Computed values

When Rb<sub>2</sub>AgTiF<sub>6</sub> [Fm-3m, no. 225] is calculated with PBEsol, the spin polarization near the Fermi level is 98.70 % and the maximum spin magnetic moment on a single atom is 0.881 μB. We ran LDA on ordered PbSe<sub>0.25</sub>Te<sub>0.75</sub> [P4/mmm, no. 123] and found that its computed minimum vertical band gap is 0.301 eV. When beta-MoSi<sub>2</sub> [P6<sub>2</sub>22, no. 180] is calculated with PBE (remark: doubtful: the gap is so narrow that the bands may be crossed or inverted), the computed minimum vertical band gap is 0.544 eV. We ran HSE06@PBE on In5GaSe5S [P3m1] (-1.5% uniaxial strain along [1-100]) and found that its computed minimum vertical band gap is 0.941 eV. When Ru<sub>2</sub>Si [P-62m, no. 189] (under an applied pressure of 5 GPa) is calculated with PBEsol, the DOS near E<sub>F</sub> (about ±0.2 eV) is 0.720 states/eV per atom. We ran r²SCAN+rVV10 on Sn<sub>2</sub>PtS<sub>5</sub>Se [Cm, no. 8] (biaxial ε<sub>∥</sub> = +3%, (100) plane) and found that its computed bandgap energy is 1.09 eV. When ScLuY<sub>2</sub>O<sub>6</sub> [I-42m, no. 121] is calculated with SevenNet-l3i5+D3(BJ) (machine-learned potential), the enthalpy of formation is -2.96 eV atom⁻¹. In experiments on S (amorphous, glassy), the bulk modulus is 7.9 GPa (273 K). We ran PBEsol on S [P3221] and found that its B<sub>0</sub> is 16 GPa. When ScY<sub>2</sub>AlO<sub>6</sub> [Cm, no. 8] is calculated with PBE, the mean distance between the yttrium site and the 4 closest atoms is 2.247 Å. We ran r²SCAN on Fe7Co [Im-3m] and found that its net magnetization is 2.52 μ_B/atom. When MoO3 (Pnma) is measured, the volume is 12.69 Å³/atom (diffraction). When ReO3-type MoO<sub>3</sub> [Pm-3m, no. 221] is calculated with LDA, the volume per atom is 13.3 Å³/atom. We ran PBE on KV2O5 [Pmmn] (remark: doubtful: a reported test of magnetic order or of stability may not show what is said of it) and found that its net magnetization is 0.12 μ_B/atom.